Computed values

formula; space group; system; experiment; method; remark; result
Nb5 S4; No. 87; (1 1 0) face; -; DFT (r2SCAN); -; work function Φ 3.48 eV
SrZn2Sb2; P-3m1; -; -; r²SCAN+rVV10; -; incompressibility 50 GPa
Ba1 N2 V1; No. 64; neutral Va(N); -; DFT (r2SCAN); -; vacancy-induced Δμ_tot 1 Bohr magnetons
Hf1 La2 Se5; No. 62; -; -; r²SCAN+rVV10; without LO-TO splitting; highest phonon wavenumber at q = 0 (without LO–TO splitting) 211 cm-1
Bi1 La1 O6 Sr2; No. 14; (1 1 1) face; -; r²SCAN+rVV10; -; E_surf 1.13 J/m2
Hf1 Ni3; No. 166; -; -; r²SCAN+rVV10; -; cell volume per atom 12.4 Å³/atom
LaZn2; Imma; -; formation enthalpy = -101.1 kJ/mol (powder, 298 K, solution calorimetry in liquid tin); DFT (r2SCAN); -; formation enthalpy -0.40 eV per atom
In2 S1 Si1; No. 122; (1 1 0) face; -; the study of adsorption in HSE06 (starting from r²SCAN's structures); -; adsorption energy E_ads of CO calculated with the HSE06 hybrid functional -0.49 eV
RbCuO2; Cmcm; -; -; hybrid DFT (HSE06); -; formation enthalpy -0.94 eV per atom
BaAl2O4 (barium aluminum oxide); No. 182; -; BaAl2O4 (P63): band gap = 5.8 eV (approximate); G0W0 from r²SCAN; -; calculated G0W0 band gap 6.76 eV
NaV3O8 (sodium trivanadate); No. 11; -; -; DFT (r2SCAN); -; "calculated density 3.38 g/cm³; formation energy with respect to competing phases -12 meV atom⁻¹; E_coh 5.65 eV per atom"
Pt2PdSi; Pnma; (110) surface; -; DFT (r2SCAN); -; work function Φ 5.28 eV
Ca3 O32 V12 Zn1; No. 12; -; -; hybrid DFT (HSE06); -; calculated VBM–CBM gap 2.49 eV
MgCd4Te5; P3m1; In on Cd's site; -; the study of a defect (r²SCAN+rVV10, against HSE06's band edges); -; defect formation energy at mid-gap under the most favorable growth conditions 0.10 eV
Mg1 Na6 O24 P4 Si2 Zr3; No. 1; -; -; r²SCAN+rVV10; -; cell volume per atom 12.8 Å³/atom
Hf8BC7; Fm-3m; -; -; DFT (r2SCAN); -; formation enthalpy -1.00 eV per atom